1. ordered Sn₀.₁Si₀.₄Ge₀.₅ in I4̄, uniaxial strain ∥ [100]: +2%: PET-OMat-S (machine-learned potential) volume 23.5 Å³ per atom
2. C15 CsBi₂: DFT (PBE) volume 39.8 Å³ per atom
3. RuCuAl₄ in P4/nmm, biaxially strained by -1% in the (001) plane: PET-OMat-S (machine-learned potential) volume 16.4 Å³ per atom
4. hexagonal epsilon-niobium nitride: DFT (PBEsol) volume 10.5 Å³ per atom [observed: NbN (Fm-3m): volume = 10.47 Å³/atom (diffraction)]
5. ordered Rb₀.₅K₀.₅CaF₃ in Fm3̄m, uniaxial strain ∥ [001]: +3%: WC volume 17.5 Å³ per atom
6. Ge₂VSbTe₅ in P3m1, biaxially strained by -1.5% in the (0001) plane: rev-vdW-DF2 volume 27.3 Å³ per atom
7. Ba₃Mn₄Bi₈ in P1̄: DFT (PBE) volume 31.7 Å³ per atom
8. Li2Sr2PAs in Pmm2: PET-MAD-S 1.6 (machine-learned potential) volume 23.3 Å³ per atom